DFT results

| Crystal | Space group | System | Theory | Remark | Result | expt. |
|---|---|---|---|---|---|---|
| hexagonal FeHf | P-6m2 | - | PBE | - | calculated density 11.62 g/cm^3; average nearest-neighbor distance 2.673 Å; cell length a 3.135 Å; c-axis lattice parameter 3.934 Å; mean bond length between the Fe site and its 12 nearest neighbours 2.904 Å | - |
| Na2YAuI6 | Fm-3m | - | PBE | - | cell volume per atom 43.4 Å³/atom | - |
| Na4Ni3ZnF12 | Im-3m | - | PBE+U | - | cell length a 8.003 Å | - |
| Zn3InAlO6 | R3m | -3.6% uniaxial strain along [1-100] | PBEsol | - | cell volume per atom 11.4 Å³/atom | - |
| HfO2 | P42/nmc | +1% biaxial strain in the (001) plane | PBE | - | strain perpendicular to the (001) plane -0.383 % | - |
| ITl | - | ultrathin sheet, biaxial strain ε∥ = +1% | LDA | - | hole effective mass (harmonic mean over directions) 0.265 m_e; E(ε) − E(0) 1.319 meV/atom; avg. in-plane σ2D (tension > 0) 0.365 N/m | - |
| orthorhombic Al4As3P | Pmm2 | -1.6% isotropic strain within the (001) plane | r²SCAN | doubtful | hole effective mass (harmonic mean over directions) 0.294 m_e | - |
| monoclinic O8RhSbSr4 | C2/m | - | MACE-MPA-0 (machine-learned potential) | - | Voigt–Reuss–Hill shear modulus 57.44 GPa; aggregate Young's modulus Y (VRH) 145.8 GPa | - |
| cubic AsBiN2Sr6 | Fm-3m | in the unit cell of Sr6N2BiSb | PET-OMAD-S (machine-learned potential) | - | incompressibility 48 GPa | - |
| BaCa2Bi2 | P-3m1 | - | PET-OMat-S (machine-learned potential) | without LO-TO splitting | top zone-centre optical mode 162 cm-1 | - |
| tetragonal Cd3Mg3P4 | P-42m | - | PBEsol | without LO-TO splitting | top zone-centre optical mode 346 cm-1 | - |
| LiLaIn6 | P4/mmm | +2% uniaxial strain along [110] | PBEsol | - | lowest optical phonon frequency at Γ (imaginary shown as negative) 49.07 cm-1 | - |
| trigonal C6Mo3TaW2 | P3m1 | - | revPBE | - | D(E) averaged from about 0.4 eV below to about 0.4 eV above EF 0.286 states/eV per atom | - |
| white tin (Sn) | - | P = 3 GPa | PBEsol | - | basal-plane ρλ 7.632 10⁻¹⁶ Ω m²; ρλ along the c-axis 8.848 10⁻¹⁶ Ω m² | - |
| cubic Hf3InN4 | Pm-3m | - | PBE | - | incompressibility 225 GPa | - |
| monoclinic AlGa3In4N8 | Pm | - | GFN1-xTB (tight binding) | - | incompressibility 87 GPa | - |
| zinc-blende HgSe | - | +3% isotropic strain within the (001) plane | PBEsol | without LO-TO splitting | top zone-centre optical mode 124 cm-1 | unstrained HgSe (F-43m): highest zone-centre phonon = 132 cm⁻¹ (far-infrared reflectivity) |
| RuCoNiAl6 | P-3m1 | P-3m1 order with 0% unlike pairs | PBEsol | - | D(E) averaged from about 0.4 eV below to about 0.4 eV above EF 0.512 states/eV per atom; relative energy vs. P3m1 ordering -1.305 meV/atom | - |
| trigonal Ge2S3Se | P3m1 | - | MACE-MPA-0+D3(BJ) (machine-learned potential) | doubtful: the cell is unstable against strain in DFT | incompressibility 40 GPa | - |
| monoclinic Ge2Sb2Se2Te3 | Cm | - | HSE06@PBE | - | calculated minimum vertical band gap 0.504 eV | - |
| trigonal AlCTaTi | P-3m1 | - | PBEsol | - | cell length a 3.054 Å; c-axis lattice parameter 13.76 Å; calculated density 8.001 g/cm^3; average nearest-neighbor distance 2.311 Å | - |
| Sc2Co2N3Cl3 | P-6m2 | - | SevenNet-l3i5 (machine-learned potential) | not the ground state | cell volume per atom 15.8 Å³/atom | - |
| W | - | - | PW91 | - | D(E) averaged from about 0.2 eV below to about 0.2 eV above EF 0.460 states/eV per atom; ⟨vF⟩ 8.229 10⁵ m/s | - |
| orthorhombic AlN3Y2 | Immm | - | PBEsol | - | incompressibility 180 GPa | - |